Ba₃AlSb₃ (barium aluminum antimonide) [Cmce] by DFT-r2SCAN => mean atomic volume 39.2 A^3/atom
Co2Ir [P-3m1] by DFT-r2SCAN => mean atomic volume 12.2 A^3/atom
Ba₂CdGe₂O₇ [P4̄2₁m] by r2SCAN+rVV10 => mean atomic volume 17.1 A^3/atom
CaAu₂Si (calcium gold silicide) [P2₁/c] by DFT-r2SCAN => mean atomic volume 19.6 A^3/atom
GeV16Si7O56 [R-3] by DFT-r2SCAN => mean atomic volume 13.6 A^3/atom
CuCd₂GaSe₄ (copper cadmium gallium selenide) [I4̄2m] by DFT-r2SCAN => mean atomic volume 25.2 A^3/atom
RbIr₂Sb₂ (rubidium iridium antimonide) [I4/mmm] by r2SCAN+rVV10 => mean atomic volume 25.9 A^3/atom
La₂CuS₄ (lanthanum copper sulfide) [P2₁/c] by DFT-r2SCAN => mean atomic volume 22.1 A^3/atom [lab value: volume = 21.90 Å³/atom (diffraction)]